{"compound": "Mn2VAl", "space_group": "Fm-3m", "method": "r2SCAN meta-GGA", "volume [Å³/atom]": 13.9}
{"compound": "SrFe₂As₂ (strontium iron arsenide)", "space_group": "P2/c", "method": "r2SCAN meta-GGA", "net magnetic moment [μB/atom]": 0.00}
{"compound": "LaCoMnO₆", "space_group": "P312", "method": "r²SCAN+U", "computed least direct gap [eV]": 0.73}
{"compound": "rhombohedral lanthanum iron oxide", "space_group": "R3̄c", "method": "r2SCAN meta-GGA", "strain at the best simple match to Ni(111) that keeps its symmetry [%]": 11.9}
{"compound": "Mn₆NiGaSn", "space_group": "P3m1", "method": "r2SCAN meta-GGA", "computed band gap [eV]": 0.00}
{"compound": "Mn₆Co₄Al₅", "space_group": "I4/mmm", "method": "r2SCAN meta-GGA", "remark": "the magnetic order is undecided", "largest atomic moment [μB]": 3.79, "magnetisation [T]": 0.00, "size of the spin polarisation at Fermi level [%]": 0.0}
{"compound": "LiF", "space_group": "Fm-3m", "system": "partner: Li(001), face: (1 1 0)", "method": "DFT (PBEsol)", "work of adhesion to Li(001) by PBEsol [J/m²]": 0.60, "wetting ratio with Li(001) by PBEsol": 0.62, "energy of the interface with Li(001) by PBEsol [J/m²]": 0.71}
{"compound": "Ba₃SiO₅ (tribarium silicate)", "space_group": "I4/mcm", "method": "r2SCAN meta-GGA", "strain at the best match to Si(001) that keeps its symmetry [%]": 5.5, "smallest cell that fits Si(001) within 2% [Å²]": 237, "strain at the best simple match to Si(001) that keeps its symmetry [%]": 5.5, "strain at the best simple match to Si(001) [%]": 5.5}
{"compound": "tetragonal La₂CoO₄", "space_group": "I4/mmm", "method": "r2SCAN meta-GGA", "formation energy [eV/atom]": -2.94}
{"compound": "LaCrTeO₆", "space_group": "P312", "method": "r2SCAN meta-GGA", "largest atomic moment [μB]": 2.40, "magnetisation [T]": 0.00, "lead of parallel spins over the best other order [meV per magnetic atom]": -7}
{"compound": "LaMnRuO₆", "space_group": "P312", "method": "r2SCAN meta-GGA", "volume [Å³/atom]": 12.8}
{"compound": "BaSrB₂O₅", "space_group": "P4/nbm", "method": "r2SCAN meta-GGA", "strain at the best simple match to Ge(001) that keeps its symmetry [%]": 0.3}
{"compound": "K₆MoPO₆F₅", "space_group": "P3m1", "method": "r2SCAN meta-GGA", "density [g/cm³]": 2.82, "energy above competing phases [meV/atom]": 31, "cohesive energy [eV/atom]": 4.52}
{"compound": "MnFeO₂", "space_group": "Cc", "method": "r2SCAN meta-GGA", "computed least direct gap [eV]": 0.69}
{"compound": "LiFeO₂ (lithium iron dioxide)", "space_group": "P4̄n2", "method": "r²SCAN+U", "density [g/cm³]": 4.40, "energy above competing phases [meV/atom]": 93, "lab value": "LiFeO2 (cubic, Fm-3m): density 4.368 g/cm³ (single crystal)"}
{"compound": "rhombohedral ferric fluoride", "space_group": "R3̄c", "method": "r²SCAN+U", "formation energy [eV/atom]": -2.64, "lab value": "formation enthalpy -1045 kJ/mol (298 K)"}
{"compound": "BaSr2SiO5", "space_group": "I4/mcm", "method": "r2SCAN meta-GGA", "net magnetic moment [μB/atom]": 0.00}
{"compound": "Ba₈Sb₄H₂O", "space_group": "I4/mmm", "method": "r²SCAN+rVV10", "density [g/cm³]": 5.25, "energy above competing phases [meV/atom]": 5, "cohesive energy [eV/atom]": 3.87}
{"compound": "ordered MnAs₀.₅P₀.₅", "space_group": "P6̄m2", "method": "r2SCAN meta-GGA", "largest atomic moment [μB]": 3.35, "magnetisation [T]": 0.00, "size of the spin polarisation at Fermi level [%]": 0.0, "lead of parallel spins over the best other order [meV per magnetic atom]": -22}
{"compound": "CaCoN", "space_group": "P42/mmc", "method": "r2SCAN meta-GGA", "formation energy [eV/atom]": -0.71}
{"compound": "polar corundum gallium iron oxide", "method": "r²SCAN+U", "largest atomic moment [μB]": 3.93, "magnetisation [T]": 0.00, "lead of parallel spins over the best other order [meV per magnetic atom]": -148, "lab value": "FeGaO3 (Pna21): ordered moment 4.5 μB (for Fe, Fe2 site); FeGaO3 (orthorhombic Pc2_1n, Pna21): saturation moment per atom 0.09 μB (ceramic, 5 K, vibrating sample magnetometry)"}
{"compound": "HfRuP", "space_group": "P-62m", "method": "r2SCAN meta-GGA", "net magnetic moment [μB/atom]": 0.00}
{"compound": "wurtzite lithium chloride", "method": "r2SCAN meta-GGA", "volume [Å³/atom]": 20.4, "lab value": "LiCl (Fm-3m): volume 17.00 Å³/atom (diffraction)"}
{"compound": "cubic perovskite thallium manganese trichloride", "space_group": "Pm3̄m", "system": "transition: Néel", "method": "r²SCAN+U fit to orders", "Curie-Weiss temperature by the fit to orders [K]": -188, "magnon bandwidth by the fit to orders [meV]": 16, "magnon speed by the fit to orders [km/s]": 6.9, "lab value": "Curie-Weiss temperature -231 K (powder, fit above 160 K)"}
{"compound": "Ba2TcO4", "space_group": "I4/mmm", "method": "r2SCAN meta-GGA", "largest atomic moment [μB]": 1.54, "magnetisation [T]": 0.00, "lead of parallel spins over the best other order [meV per magnetic atom]": -271}
{"compound": "Li₂MgF₄", "space_group": "Imma", "method": "r2SCAN meta-GGA", "net magnetic moment [μB/atom]": 0.00}
{"compound": "α-HoSF", "method": "r2SCAN meta-GGA", "strain at the best match to Si(001) that keeps its symmetry [%]": 2.7, "smallest cell that fits Si(001) within 2% [Å²]": 237, "strain at the best simple match to Si(001) [%]": 2.7}
{"compound": "Mn₄Ru₂TlTe₂", "space_group": "I4/mmm", "method": "r2SCAN meta-GGA", "computed band gap [eV]": 0.00}
{"compound": "Heusler Co₂MnSi", "space_group": "Fm3̄m", "method": "r2SCAN meta-GGA", "strain at the best match to Si(111) that keeps its symmetry [%]": 2.5, "smallest cell that fits Si(111) within 2% [Å²]": 167, "strain at the best simple match to Si(111) that keeps its symmetry [%]": 2.5, "strain at the best simple match to Si(111) [%]": 2.5}
{"compound": "ordered Cs₀.₅Li₀.₅Cl", "space_group": "P4/nmm", "method": "r2SCAN meta-GGA", "formation energy [eV/atom]": -2.17}
{"compound": "cubic perovskite rubidium trichloromanganate", "method": "r²SCAN+U", "largest atomic moment [μB]": 4.47, "magnetisation [T]": 0.00, "lead of parallel spins over the best other order [meV per magnetic atom]": -39, "lab value": "RbMnCl3 (phase not stated): ordered moment 3.9 μB (for Mn, 4.2 K, from (100)+(003)+(101) magnetic lines, neutron diffraction)"}
{"compound": "Ni2In-type MnNiGa", "method": "r2SCAN meta-GGA", "net magnetic moment [μB/atom]": 1.33}